First-principles data

Task: estimate the r²SCAN+SOC result for a (101)-oriented surface of Pb2Pd [I4/mcm] (11.3 Å thick film).
Answer: calculated energy band gap 0.0 eV
Experimentally, bulk Pb2Pd (I4/mcm) has a band gap of 0 eV (a metal, no gap).

Q: What does PBE give for a (11-20)-oriented surface of CHfN3Ti3 [R3m] (4.6 Å thick film)?
A: The surface formation energy is 3.0 J m⁻².

Q: What does LDA give for a (111)-oriented surface of Nb (4.7 Å thick film)?
A: The surface formation energy is 2.8 J m⁻².
In the lab, Nb (Im-3m) shows a mean surface energy of 2.1 J/m² (high temperature, printed temperature unit doubtful).

Task: estimate the LDA result for a (110)-oriented surface of ordered Hf0.5Zr0.5O2 [I41/a] (3.5 Å thick film).
Answer: E_vac − E_CBM 2.7 eV

Q: What does r²SCAN+D3(BJ) give for an atomically thin sheet of BiSbSeTe2 [P2/m] (1 ML)?
A: The VBM depth below vacuum is 5.3 eV.

Task: estimate the r2SCAN result for WC-type NTa.
Answer: cell length a 2.941 angstrom and lattice parameter c 2.889 angstrom
When it is measured, a = 2.936, c = 2.885 Å (B_h).

Task: estimate the PBEsol result for a (11-20)-oriented surface of ordered CdS0.5Se0.5 [R3m] (4.2 Å thick film).
Answer: mean NN distance 2.484 angstrom, slab thickness between the outermost nuclei 2.716 angstrom and minimum distance between any two atoms 2.450 angstrom

Q: What does optB88-vdW give for a (010)-oriented surface of C3HfTa2 [Immm] (9.0 Å thick film) (remark: doubtful: it includes the strain energy of another functional's geometry)?
A: The surface formation energy is 1.9 J m⁻².

Q: What does PBEsol give for a (11-20)-oriented surface of ordered Cd0.4Zn0.6S0.6Se0.4 [R3m] (4.0 Å thick film)?
A: The surface formation energy is 0.3 J m⁻².

Task: estimate the rVV10 result for the point defect P_Cr[0] in CrPS4 [C2/m] (36-atom simulation cell, with respect to the elemental phases).
Answer: defect formation energy 2.3 eV

Task: estimate the PBEsol result for the (001) surface of MgSnO3 [C2/m] (18.1 Å film).
Answer: surface formation energy 0.9 J m⁻²

Q: What does SevenNet-l3i5 (machine-learned potential) give for the point defect P_S in KLuS2 [C2/m] (doped at 1 in 18, biaxially strained by -1.5% in the (10-10) plane)?
A: The substitutional energy is 2.7 eV.

Task: estimate the PBEsol result for a (010)-oriented surface of MoNi2Pt2Ti [Cm] (6.8 Å thick film).
Answer: mean NN distance 2.520 angstrom, slab thickness between the outermost nuclei 5.589 angstrom and minimum distance between any two atoms 2.425 angstrom

Q: What does PBE give for the (110) surface of CrMnTe2 [P4/mmm] (11.5 Å film)?
A: The surface formation energy is 0.3 J m⁻².

Q: What does PBEsol give for ordered In0.5Ga0.5N [P-4m2]?
A: The cell length a is 3.336 angstrom, the lattice parameter c is 4.785 angstrom, the mass density is 6.627 g/cm3, the mean NN distance is 2.014 angstrom and the average distance from N to its 4 nearest neighbors is 2.056 angstrom.

Task: estimate the PBE result for a (11-20)-oriented surface of CuPt-type GaAs0.5Sb0.5 (4.2 Å thick film).
Answer: mean NN distance 2.502 angstrom, slab thickness between the outermost nuclei 2.925 angstrom and minimum distance between any two atoms 2.448 angstrom